Calculated properties

Within r²SCAN, Pd5Ag2Bi (#139) is found to have a volume of 16.6 Å³/atom. As measured, LiNO3 (R-3c) has a refractive index of 1.735 (at 589 nm, in the basal plane). lithium nitrate (#167) was studied in PBEsol, where its lowest optical phonon at the zone centre (negative if imaginary) equals 132.4 cm⁻¹, its mean electronic relative permittivity equals 2.714, its long-wavelength refractive index (mean over directions) equals 1.647 and its birefringence (extraordinary less ordinary index) equals -0.283. cubic Mn3Ga (#225) (+2% biaxial strain in the (111) plane) was studied in LDA, where its energy relative to the unstrained cell equals 10.94 meV/atom and its mean in-plane stress, positive in tension equals 7.979 GPa. Within LDA, InAu3O6 (P-1) (remark: doubtful) is found to have a mean electron mass of 0.82 m_e. Within optB88-vdW, YZr2Au3 (#123) is found to have an energy of formation of -0.61 eV/atom. HfMn2Zn3 (#123) was studied in HSE06 (remark: not the ground state), where its lowest optical phonon at the zone centre (negative if imaginary) equals 90.03 cm⁻¹. CoNi5 (P2/m) (+1% biaxial strain in the (100) plane) was studied in MEAM (force field), where its volume equals 11.1 Å³/atom. tin dibromide (#164) was studied in vdW-DF-C09, where its bulk modulus equals 20 GPa. Sr2AgMg (P21/m) was studied in r²SCAN, where its mean distance from the Mg site to its 2 nearest neighbours equals 2.824 Å. Measurements on La2MoO6 (I-42m) find a volume of 14.85 Å³/atom (diffraction). Within rMS-RPBEl, La2MoO6 (#121) is found to have a volume of 16.9 Å³/atom. Within PBEsol, FePdPt2Ni4 (#115) is found to have an energy of formation of -0.09 eV/atom. Within MACE-MPA-0 (machine-learned potential), Cu2InGaO4 (#187) is found to have a volume of 13.0 Å³/atom.